Simulation summary

Mg2Au (space group P4/mmm) by r2SCAN -> volume per atom 18.9 Å^3/atom [observed: Mg2Au (Pnma): volume = 19.01 Å³/atom (diffraction)]
BaAs2 (space group #7) by HSE06 -> largest principal value of the lattice thermal conductivity tensor at 300 K (HSE06, phonon BTE) 0.43 W/(m·K)